DFT results

1. Ba8Sb4OH2 [I4/mmm, No. 139], -2.4% biaxial strain parallel to (001): PBEsol lattice parameter a 5.052 Å, unit-cell parameter c 37.94 Å, volumetric mass density 5.500 g/cm³, mean nearest-neighbour distance 2.917 Å, distance from antimony to the closest atom in its first coordination shell 3.442 Å, distance from Sb to its farthest first-shell neighbor 4.017 Å; vs experiment: unstrained Ba8Sb4OH2 (I4/mmm): a = 5.153, c = 37.917 Å (X-ray diffraction)
2. Au7Cu3 [C2], -1.5% biaxial strain in the (100) plane: EAM (force field) E(ε) − E(0) 3.164 meV per atom, mean biaxial stress (tension positive) -2.301 GPa
3. MnMgSe2 [R3m, No. 160]: PBE (remark: not the ground state) volume 26 A^3/atom
4. Rb3BrI2 [P4/mmm, No. 123]: PBEsol (remark: without LO-TO splitting) maximum zone-center phonon frequency (no LO-TO splitting) 99 cm^-1
5. Cu2InGaO4 [P-3m1, No. 164]: PBE+U+D3(BJ) (remark: doubtful) hole effective mass mh* harmonically averaged over directions 1.953 m0
6. Ga2TeSe [P-6m2], at 4 GPa: rVV10 (remark: without LO-TO splitting) maximum zone-center phonon frequency (no LO-TO splitting) 297 cm^-1
7. Ba2Mn2As2O [P63/mmc]: PBEsol (remark: not the ground state) magnetization M 1.4 Bohr magnetons per atom
8. MgH4As2O8 [P-1, No. 2]: PBE calculated electronic band gap 3.5 eV
9. GaB2N2P [Cm, No. 8]: r2SCAN average electron effective mass 0.69 m0
10. Nb2Pt3Co3 [P-4m2, No. 115]: r2SCAN (remark: doubtful: it includes the strain energy of another functional's geometry) formation energy per atom -0.3 eV/atom
11. In4S5Se [C2, No. 5], +0.5% axial strain in the [100] direction: LDA wavenumber of the lowest-lying optical phonon at the Brillouin zone centre (negative if imaginary) 59.14 cm^-1
12. Cu2MnBr6, isolated sheet, biaxial strain ε∥ = +3%: PBE mean nearest-neighbour distance 2.380 Å, distance between the outermost atomic planes 2.962 Å, distance from bromine to the closest atom in its first coordination shell 2.362 Å, distance from Br to its farthest first-shell neighbor 2.524 Å
13. Ta5VN3 [Cm, No. 8]: r2SCAN volumetric mass density 14.28 g/cm³, mean nearest-neighbour distance 2.101 Å, lattice parameter a 5.213 Å, b 9.108 Å, unit-cell parameter c 4.889 Å, lattice angle β of the conventional cell 91.35 deg
14. GaBPAs [R3m, No. 160]: r2SCAN hole effective mass mh* harmonically averaged over directions 0.220 m0
15. ScCu2InO4 [P-3m1, No. 164], +1% biaxial strain parallel to (0001): MACE-MPA-0 (machine-learned potential) wavenumber of the lowest-lying optical phonon at the Brillouin zone centre (negative if imaginary) 35.51 cm^-1
16. MoGeSi [I4mm], -2.4% biaxial strain in the (110) plane: LDA (remark: doubtful) mean density of states in a window of roughly ±0.2 eV centred on EF 0.099 states/eV per atom
17. In3Sc2AlN6 [P31m, No. 157], lattice fixed to that of In3AlGa2N6: LDA calculated min. direct gap 1.645 eV
18. Sb2SSeTe [R3m, No. 160]: PBE (remark: doubtful: it includes the strain energy of another functional's geometry) formation energy per atom -0.2 eV/atom
19. ScCuTe2 [P3m1], +2% uniaxial strain along [11-20], other dimensions held: PBE mean nearest-neighbour distance 2.685 Å, distance from scandium to the closest atom in its first coordination shell 2.917 Å, distance from Sc to its farthest first-shell neighbor 3.053 Å
20. Li2RhIn [F-43m]: PET-MAD-S 1.6 (machine-learned potential) formation energy per atom -0.4 eV/atom
21. Mn2Fe2PdNi3 [Pmmm, No. 47], ε = +1.5% along [010], all other strain components zero: AM05 calculated electronic band gap 0.0 eV
22. In2SeS [R3m, No. 160]: PET-OMAD-S+D3(BJ) (machine-learned potential) elastic stiffness constant C44 18.16 GPa
23. wurtzite magnesium telluride, +1% biaxial strain parallel to (0001): PBE volume 35 A^3/atom; vs experiment: unstrained MgTe (P63mc): volume = 32.42 Å³/atom (diffraction)
24. beta-silicon nitride, -3% axial strain in the [1-100] direction: PBE0@PBE calculated electronic band gap 6.2 eV; vs experiment: unstrained Si3N4 (cubic spinel, Fd-3m): band gap = 4.8 eV (powder, soft X-ray absorption and emission spectroscopy)
25. V3Cr3Ga2 [Pmm2]: PET-OMat-S (machine-learned potential) formation energy per atom -0.1 eV/atom
26. InGaAlSb3 [Imm2], +4.5% shear strain between [010] and [100]: PET-OMat-S (machine-learned potential) E(ε) − E(0) 3.312 meV per atom, shear stress component 0.719 GPa
27. KLaTi2O6 [P4/mmm, No. 123]: PBE formation energy per atom -3.1 eV/atom
28. WMoRu6 [P-6m2]: PBE volume 14 A^3/atom
29. GeSi3 [P3m1], +0.8% uniaxial strain along [0001]: GFN1-xTB (tight binding) E(ε) − E(0) 0.644 meV per atom, stress along the uniaxial loading direction (positive for tension) 1.139 GPa
30. Zn3Se2Te [P-3m1, No. 164]: r²SCAN+D3(BJ) mean density of states in a window of roughly ±0.2 eV centred on EF 0.192 states/eV per atom
31. Hf3ZrO8 [Amm2]: PBEsol average electron effective mass 0.90 m0
32. Ti3C2 [R3m], +1% biaxial strain in the (0001) plane: GFN1-xTB (tight binding) E(ε) − E(0) 3.036 meV per atom, mean biaxial stress (tension positive) 3.509 GPa